Task: estimate the PBE result for GaO3Sc in No. 194.
Answer: atomic volume 11.5 A^3/atom

Q: What does PBE give for CsPbSnI5 in Fmmm?
A: The atomic volume is 44.6 A^3/atom.

Q: What does PET-OMat-S (machine-learned potential) give for Ag3Cu3Sn2 in Amm2 (+1.6% biaxial strain in the (001) plane)?
A: The atomic volume is 17.2 A^3/atom.

Q: What does MACE-MPA-0 (machine-learned potential) give for AlLa2O6Ru in No. 123 (at 8 GPa)?
A: The atomic volume is 11.5 A^3/atom.

Task: estimate the PBE result for T′-La2PdO4 in I4/mmm (at 8 GPa).
Answer: atomic volume 14.2 A^3/atom
In experiments on La2PdO4 (I4/mmm) at ambient pressure, the volume is 14.82 Å³/atom (diffraction).

Task: estimate the r²SCAN result for CSi4Sn in No. 156 ((0001) in-plane biaxial strain of +1.6%).
Answer: atomic volume 19.3 A^3/atom

Q: What does PET-OMat-S (machine-learned potential) give for ZnSbS in Pnma?
A: The atomic volume is 26.2 A^3/atom.

Q: What does PBE give for marcasite-type FeSe2 in Pnnm?
A: The atomic volume is 17.3 A^3/atom.
Experimentally, FeSe2 (Pnnm) has a volume of 16.51 Å³/atom (148 K, diffraction).